DFT results

compound, space group, system, experiment, theory, remark, highest zone-center phonon frequency [cm-1]
rock-salt YAs, Fm-3m, "-2.25% uniaxial strain along [001], other dimensions held", -, CHGNet 0.3.0 (machine-learned potential), without LO-TO splitting, 135
monoclinic PaOBr3, C2/m, +1.2% shear strain between [100] and [010], -, CHGNet 0.3.0+D3(BJ) (machine-learned potential), without LO-TO splitting, 471
delta-WN, P-6m2, +0.8% biaxial strain in the (0001) plane, -, GGA-PBEsol, without LO-TO splitting, 476
orthorhombic SnSi2Ge3, Imm2, +2.4% biaxial strain in the (001) plane, -, GGA-PBEsol, without LO-TO splitting, 382
trigonal B2AlAsSb2, P3m1, -, -, r2SCAN meta-GGA, without LO-TO splitting, 608
trigonal Zn4Hg2Se3Te3, P3m1, +4.5% shear strain between [11-20] and [0001], -, GGA-PBEsol, without LO-TO splitting, 227
orthorhombic Au2Ag, Immm, -1.5% biaxial strain in the (001) plane, -, PET-OMat-S (machine-learned potential), without LO-TO splitting, 133
rutile TiO2, -, -1.5% biaxial strain in the (001) plane, "unstrained TiO2 (rutile, P42/mnm): highest zone-centre phonon 826 cm⁻¹ (Raman)", r2SCAN meta-GGA, without LO-TO splitting, 840
rhombohedral ordered CdS0.5Te0.5, R3m, -, -, GGA-PBEsol, without LO-TO splitting, 259
cubic LaSe, Fm-3m, on the lattice of LaTe, -, MS2, without LO-TO splitting, 126
Ba2ZrPbO6, P4/mmm, -, -, MACE-MPA-0+D3(BJ) (machine-learned potential), without LO-TO splitting, 698
Cs2BiAsO4, C2, -, -, PET-OMat-S+D3(BJ) (machine-learned potential), without LO-TO splitting, 637
orthorhombic TiBaO3, -, -, highest zone-centre phonon 532 cm⁻¹ (Raman scattering), GGA-PBEsol, without LO-TO splitting, 520
tetragonal CoMnLi2P2, P-4m2, +0.5% biaxial strain in the (001) plane, -, GGA-PBE, without LO-TO splitting, 409
orthorhombic Al3As2Sb, Imm2, -1% uniaxial strain along [010], -, MACE-MPA-0 (machine-learned potential), without LO-TO splitting, 328
orthorhombic ordered Cd0.5Zn0.5F2, Cmmm, at 9 GPa, -, PET-MAD-S 1.6+D3(BJ) (machine-learned potential), without LO-TO splitting, 573
orthorhombic SiO2, Imma, +1.6% biaxial strain in the (100) plane, unstrained SiO2 (P42/mnm): highest zone-centre phonon 966.2 cm⁻¹ (Raman), non-SCC DFTB (tight binding), without LO-TO splitting, 1219
trigonal AlGaBAs3, P3m1, +1.6% biaxial strain in the (0001) plane, -, r2SCAN meta-GGA, without LO-TO splitting, 630
BC8 Si, -, -, "Si (diamond cubic, Fd-3m): highest zone-centre phonon 520 cm⁻¹ (single crystal, micro-Raman)", GGA-PBEsol, without LO-TO splitting, 467
tetragonal ZrTi2PbS6, P4/mmm, -, -, PET-OMAD-S (machine-learned potential), without LO-TO splitting, 421
cubic RuReTi2, Fm-3m, -, -, PET-OMat-S (machine-learned potential), without LO-TO splitting, 283
cotunnite (PbCl2), Pnma, +2.4% biaxial strain in the (010) plane, -, GGA-PBEsol, without LO-TO splitting, 219
CsLaCl4, R-3m, -, -, SevenNet-0 (machine-learned potential), without LO-TO splitting, 214
trigonal Al3Ga2ScN6, P3m1, -, -, PET-OMat-S (machine-learned potential), without LO-TO splitting, 798
TiCo2NiSi2, Pmn21, -, -, SevenNet-l3i5 (machine-learned potential), without LO-TO splitting, 440
monoclinic AlGaInP3, Cm, -1.5% uniaxial strain along [010], -, GGA-PBE, without LO-TO splitting, 416
Cu3Al, P4/mmm, -, -, PET-OMat-S (machine-learned potential), without LO-TO splitting, 280
tetragonal InZn2CuSe4, I-42m, at 1.5 GPa, -, GGA-PBE, without LO-TO splitting, 216
orthorhombic TiSnBa2O6, Amm2, -, -, GGA-PBE, without LO-TO splitting, 653
wurtzite InAs, P63mc, -, "InAs (P63mc): highest zone-centre phonon 217.2 cm⁻¹ (nanostructure, 78 K, Raman scattering)", GFN1-xTB (tight binding), without LO-TO splitting, 232
rhombohedral MgGeN2, R3m, -0.75% biaxial strain in the (0001) plane, -, r2SCAN meta-GGA, without LO-TO splitting, 844
CaF2-type CoSi2, -, +0.75% biaxial strain in the (001) plane, -, PET-OMAD-S (machine-learned potential), without LO-TO splitting, 337